Computed values

DD-PBE0 gives MoSe2 in P-6m2 (at p = 4 GPa) a computed minimum direct energy gap of 1.922 eV. In the lab, MoSe2 (2H, P63/mmc) at ambient pressure shows a smallest direct gap of 1.6 eV.
HSE06 hybrid DFT gives BaAlBO3F2 in P63/m (at 8 GPa) a computed minimum direct energy gap of 9.057 eV. Experiment gives BaAlBO3F2 (P-62c) at ambient pressure an optical gap of 7.52 eV (UV absorption edge).
GGA-PBEsol predicts that TiNi3 in Pmmn (at p = 15 GPa) (remark: doubtful: the average over energy may be far from the value at the Fermi level itself, and can even change the other way) has a DOS within ~0.2 eV of EF of 0.445 states/eV per atom.
r2SCAN meta-GGA gives MnIrZn4 in C2/m a volume of 13.7 A^3/atom.
WC gives BaMn2Sn2 in I4/mmm a magnetic moment of 0.00 μB per atom.
TASK predicts that α-PbO2-type SnO2 has a median optical transition energy E_med of 11.33 eV.
mBJ predicts that ScInAl2N4 in C2/m (remark: doubtful) has a hole effective mass mh* harmonically averaged over directions of 0.819 m0.
TPSS gives TaNi3Ge2 in P6_3/mmc a DOS within ~0.4 eV of EF of 0.568 states/eV per atom.